With r2SCAN meta-GGA, we obtain for CoCuSi2 (Pmn2_1) (remark: doubtful: it includes the strain energy of another functional's geometry) a heat of formation of -0.1 eV atom⁻¹. Calculations on MgSnO2 (P4/nmm) with SevenNet-l3i5+D3(BJ) (machine-learned potential) yield a heat of formation of -1.8 eV atom⁻¹. Calculations on Cu4HfSnO8 (P2/m) with SevenNet-l3i5 (machine-learned potential) yield a heat of formation of -1.3 eV atom⁻¹. With SevenNet-0 (machine-learned potential), we obtain for SrMgTi2O6 (I4mm) a heat of formation of -3.0 eV atom⁻¹. Calculations on RuCu2Al3 (Fmm2) with DFT (PBEsol) yield a heat of formation of -0.2 eV atom⁻¹. With DFT (PBE), we obtain for LiFeCl4 (Cmmm) (remark: not the ground state) a heat of formation of -1.1 eV atom⁻¹. Calculations on germanium oxide (GeO2) (I4/m) with PBE+D3(BJ) yield a heat of formation of -1.6 eV atom⁻¹. Experiment gives GeO2 (P3121) a formation enthalpy of -550 kJ/mol (298 K, thermochemical tables). Calculations on Ti4Al2CN (P-3m1) with rev-vdW-DF2 (remark: doubtful: it includes the strain energy of another functional's geometry) yield a heat of formation of -1.0 eV atom⁻¹. Calculations on HfAsI (P3m1) with PET-OMAD-S+D3(BJ) (machine-learned potential) yield a heat of formation of -0.8 eV atom⁻¹. Calculations on HfZrTa2O8 (Pm) with DFT (PBE) (remark: doubtful: it includes the strain energy of another functional's geometry) yield a heat of formation of -3.0 eV atom⁻¹. Calculations on ruthenium oxide (RuO2) (I4_1/amd) with LAK (remark: doubtful: it includes the strain energy of another functional's geometry) yield a heat of formation of -1.1 eV atom⁻¹. As measured, RuO2 (tetragonal, P42/mnm) has a formation enthalpy of -305 kJ/mol (298 K). With DFT (PBEsol), we obtain for hexagonal YPdAl a heat of formation of -0.9 eV atom⁻¹. With r2SCAN+D3(BJ), we obtain for TiSn2SSe5 (P3m1) a heat of formation of -0.7 eV atom⁻¹. Calculations on hafnium zirconate (HfZrO4) (P4/mmm) with MS2 (remark: doubtful: it includes the strain energy of another functional's geometry) yield a heat of formation of -3.6 eV atom⁻¹. Calculations on YLuO3 (P3m1) with AM05 yield a heat of formation of -3.6 eV atom⁻¹. Calculations on Ge2Sc2Se5 (P-3m1) with rev-vdW-DF2 yield a heat of formation of -1.0 eV atom⁻¹. Calculations on CdHg3S4 (P3m1) with SevenNet-0 (machine-learned potential) yield a heat of formation of -0.3 eV atom⁻¹. With r2SCAN meta-GGA, we obtain for AlVO3 (Pm-3m) a heat of formation of -2.2 eV atom⁻¹. Calculations on LiPd2Sn (Fm-3m) with rev-vdW-DF2 yield a heat of formation of -0.7 eV atom⁻¹. With DFT (PBE), we obtain for RhPt2Te6 (C2/m) a heat of formation of -0.4 eV atom⁻¹. Calculations on TaTiN2 (P-6m2) with MACE-MPA-0 (machine-learned potential) yield a heat of formation of -1.3 eV atom⁻¹. Calculations on hafnium titanate (HfTiO4) (P-4m2) with DFT (PBE) yield a heat of formation of -3.2 eV atom⁻¹. Measurements on HfTiO4 (orthorhombic alpha-PbO2 type, disordered, Pbcn) find a formation enthalpy of -2034 kJ/mol (powder, 298 K, oxide-melt solution calorimetry with tabulated oxide enthalpies). Calculations on RbAu3Se2 (P-3m1) with DFT (PBE) yield a heat of formation of -0.5 eV atom⁻¹. With DFT (PBE), we obtain for LaYAl2O6 (P4/mmm) (remark: doubtful: it includes the strain energy of another functional's geometry) a heat of formation of -3.2 eV atom⁻¹.